Computed values

Sn4Si4C3Ge5 [P1], Ga substituting for Si (site 1 of 4), 1 in 8 / DFT-r2SCAN / lattice parameter a 3.769 Å / lattice parameter b 8.662 Å / unit-cell edge length c 10.17 Å / ⟨d⟩ from the doped site to its 4 NNs 2.341 Å / volumetric strain based on volume per atom 0.525 %
tetragonal RhNiCu6 [#123], Li incorporated on the Cu sublattice (next to 8 Cu and 4 Rh), 1/24 substitution / PET-OMat-S (machine-learned potential) / substitution energy -0.39 eV
orthorhombic Ni4Al(001) slab [#74], 11.9 Å slab / DFT-HSE06 (remark: doubtful: the cells may be in different spin or electronic states, so their differences needn't come from the stated change) / electronic density of states near the Fermi level (within about 0.2 eV) 0.282 states/eV per atom / spin polarization ratio near the Fermi energy 20.98 % / largest single-site spin moment (m_max) 0.802 μ_B
Y3Ru4Sb [C2/m] / MS-B86bl / electronic density of states near the Fermi level (within about 0.4 eV) 0.559 states/eV per atom
Ru2Co2NiSi10, slab cut parallel to the (110) plane, roughly 9 angstroms thick, using the ordered phase's crystallographic axes, outermost cobalt atoms replaced by vanadium / DFT-r2SCAN / electronic density of states near the Fermi level (within about 0.2 eV) 0.363 states/eV per atom / spin polarization ratio near the Fermi energy 0.29 % / largest single-site spin moment (m_max) 1.881 μ_B
ZrSe2Cl2, F incorporated on the Cl sublattice in a sheet, with 25% fluorine / DFT-PBEsol / ionization potential (IP) 5.81 eV
Ta3V8Au [P3m1], neutral V vacancy (site 3 of 4), 36-atom cell / OFR2 / electronic density of states near the Fermi level (within about 0.4 eV) 1.078 states/eV per atom
Hf2PtSe4Te2, neutral Te monovacancy (next to 3 Hf) in a sheet, 27-atom simulation cell / DFT-PBEsol (remark: doubtful) / electron affinity (EA) 4.63 eV
wolframite-type gallium orthotantalate(010) slab, 5.6 Å slab / DFT-r2SCAN (remark: doubtful: the cells may differ in a second way, such as a distortion that only some of them made, so their differences needn't come from the stated change) / ionization potential (IP) 7.76 eV
Ba2FeWO6 double perovskite [#225] / DFT-HSE06 / largest single-site spin moment (m_max) 3.711 μ_B [experimental value: Ba2FeWO6 (I4/m): ordered moment = 3.49 μB (for Fe, 10 K, neutron powder diffraction)]
SrO4Cl2, neutral O monovacancy in a sheet, 28-atom simulation cell / DFT-r2SCAN / distance between the outermost atomic planes 4.425 Å / average outward relaxation of the first-neighbor shell around the defect -0.636 Å / greatest distance moved by any host atom 0.652 Å
hexagonal FePdNi6 [#187], Co incorporated on the Ni sublattice (site 1 of 2), 1/18 substitution / DFT-PBEsol / electronic density of states near the Fermi level (within about 0.4 eV) 1.179 states/eV per atom / spin polarization ratio near the Fermi energy -63.14 % / net spin magnetization integrated over the cell 22.41 μ_B / largest single-site spin moment (m_max) 2.903 μ_B
cubic MoMnFeGa [#216], Sn incorporated on the Ga sublattice, 1/8 substitution / rMS-RPBEl (remark: doubtful: it includes the strain energy of another functional's geometry) / substitution energy 1.08 eV
orthorhombic Fe4Co3NiB4 [#38], neutral Co monovacancy (next to 4 B, 4 Co, 4 Fe and 3 Ni), 36-site supercell, all Δμ = 0 relative to the elemental phases / r2SCAN+rVV10 (remark: doubtful: it includes the strain energy of another functional's geometry) / E_f 1.90 eV
monoclinic HgZn2Te3 [#9] / Stillinger-Weber (force field) / bulk modulus K 49 GPa
orthorhombic BeZnS2(010) slab [#31], 21.7 Å slab / DFT (LDA) / electron affinity (EA) 3.42 eV